DFT results

* Au2PrSi2 (No. 139): DFT-PBEsol cell volume per atom 18.5 A^3/atom [measured: volume = 18.87 Å³/atom (diffraction)]
* TlKCl4 (No. 88): PET-OMAD-S (machine-learned potential) cell volume per atom 30.2 A^3/atom [measured: volume = 30.33 Å³/atom (diffraction)]
* Ni2Al3 (I4/mmm): MEAM (force field) cell volume per atom 12.8 A^3/atom
* HfCs2Cl5I (No. 107): DFT-HSE06 cell volume per atom 36.5 A^3/atom
* AgCuLiCsBr4 (No. 5): DFT-PBEsol (remark: doubtful: two programs disagree under PBEsol) cell volume per atom 31.1 A^3/atom
* Mo5Ta3 (No. 229): DFT-PBEsol cell volume per atom 16.1 A^3/atom
* Cd2ZnS2Se (Cmc21): DFT-r2SCAN cell volume per atom 24.3 A^3/atom
* CuAu3Mg2 (No. 65): DFT-r2SCAN cell volume per atom 16.3 A^3/atom
* Tl2MgSiTe2Se2 (No. 5): DFT (LDA) cell volume per atom 26.7 A^3/atom
* Ag2Pt7Ni5Ir2 (No. 121): PET-OMat-S (machine-learned potential) cell volume per atom 14.3 A^3/atom
* BaPb2 (Pnma): r²SCAN+SOC cell volume per atom 38.3 A^3/atom
* Bi4STeSe4 (No. 8): PET-MAD-S 1.6+D3(BJ) (machine-learned potential) cell volume per atom 29.3 A^3/atom